Crystal; Symmetry; System; experiment; Theory; Result
Co4Be17Al3; I-42m; -; -; DFT-r2SCAN; magnetic moment per atom 0.00 μ_B/atom
NaMgBi; #61; -; -; DFT-r2SCAN; calculated bandgap energy 0.28 eV
Sr6MgAl6HfO18; #148; -; -; DFT-r2SCAN; atomic volume 14.2 Å^3/atom
Ru2GeTe; #26; -; -; r2SCAN+rVV10; formation energy per atom -0.12 eV/atom
Ruddlesden-Popper Ba2SnO4; I4/mmm; -; -; DD-r2SCANH with spin-orbit coupling; DD-r2SCANH minimum direct gap minus fundamental gap 0.32 eV
LiSrGaAl2N4; #84; -; -; r2SCAN+rVV10; incompressibility 140 GPa
Ni2FeS3; #59; -; -; DFT-r2SCAN; calculated bandgap energy 0.00 eV
BP; P63/mmc; -; BP (F-43m): refractive index 3.26 (at 514.5 nm, 298 K, Brewster angle); r2SCAN with independent particles and HSE06's gap, at long wavelengths; "long-wavelength birefringence in the independent-particle approximation 1.588; index of refraction n(λ → ∞) at the independent-particle level 3.35"
Ho2AgIn3; P3m1; -; -; DFT-r2SCAN; atomic volume 24.4 Å^3/atom
ScIn17N18(11-20); #160; -; -; r2SCAN+rVV10; surface energy per unit area 1.72 J m⁻²
La3Mg2TaO9; P21/c; temperature: 600; -; Boltzmann equation in r2SCAN; "average relative linewidth ⟨Γ/ω⟩ at 600 K from the r2SCAN phonon Boltzmann equation 5.98 %; relative coherence contribution to the lattice thermal conductivity at 600 K (BTE, r2SCAN) 47.05 %"
K3As7; #36; -; -; DFT-r2SCAN; formation energy per atom -0.40 eV/atom
PaUTi; #191; -; -; DFT-r2SCAN; magnetic moment per atom 0.00 μ_B/atom
Mn5FeAs4; C2/m; (20-1) surface; -; DFT-r2SCAN; surface energy per unit area 0.77 J m⁻²
Zr2WSiS8; #149; -; -; r2SCAN+rVV10; magnetic moment per atom 0.00 μ_B/atom
CsHo2Te3; #160; -; -; DFT-PBEsol; incompressibility 39 GPa
Al2Te5; #87; -; -; r2SCAN+rVV10; atomic volume 31.9 Å^3/atom
TiPt5Cd2; P4/mmm; -; -; DFT-r2SCAN; atomic volume 16.0 Å^3/atom
MnF4; #109; -; -; r2SCAN+U; "ρ_calc 3.81 g/cm^3; formation energy ΔE_cp relative to the most competing phases -103 meV per atom"
ZrSiSe; #129; -; volume 18.30 Å³/atom (diffraction); DFT-r2SCAN; atomic volume 18.7 Å^3/atom
CuZnVO4; #146; -; -; r2SCAN+U; incompressibility 107 GPa
Ir4B3; #42; -; -; DFT-r2SCAN; magnetic moment per atom 0.00 μ_B/atom
OsPtAl2; #123; -; -; DFT-r2SCAN; formation energy per atom -0.85 eV/atom
BaSrMn2O6; P63/mmc; -; -; r2SCAN+U; "maximum local magnetic moment 2.54 μB; spontaneous magnetization 0.00 T; FM stabilisation energy against the most favourable competing order -60 meV per magnetic atom"